Calculated properties

When NaLi5MgTe4 (Cmcm, #63) is calculated with r2SCAN+rVV10, the E_f is -1.1 eV/atom.
When Na2Mn3O7 (P-1, #2) is calculated with r2SCAN+U, the E_f is -2.0 eV/atom.
When CoNiBeSi (P21, #4) is calculated with DFT-r2SCAN, the E_f is -0.4 eV/atom.
We ran DFT-r2SCAN on La32CTe23 (I-4) and found that its E_f is -1.5 eV/atom.
When RbAgHfTe3 (Cmcm, #63) is calculated with r2SCAN+rVV10, the E_f is -0.9 eV/atom.
We ran DFT-r2SCAN on Ag3Sb (Pmmn, #59) and found that its E_f is 0.0 eV/atom. As measured, Ag3Sb (Pmmn) has a formation enthalpy of -0.5199 kJ/mol (powder).
We ran DFT-r2SCAN on CuAlSn2As4 (I-42m, #121) and found that its E_f is -0.2 eV/atom.
When LiBa2Th2ONF8 (I-4m2, #119) is calculated with r2SCAN+rVV10, the E_f is -4.0 eV/atom.
When LiPt8Cu15 (Fmmm, #69) is calculated with DFT-r2SCAN, the E_f is -0.2 eV/atom.
When velikite (Cu2HgSnS4) is calculated with r2SCAN+rVV10, the E_f is -0.4 eV/atom.
We ran DFT-PBEsol on Pd2Al5 (I4/mmm, #139) and found that its E_f is -0.5 eV/atom.
When CaAg3Nb11O30 (R3, #146) is calculated with DFT-r2SCAN, the E_f is -2.6 eV/atom.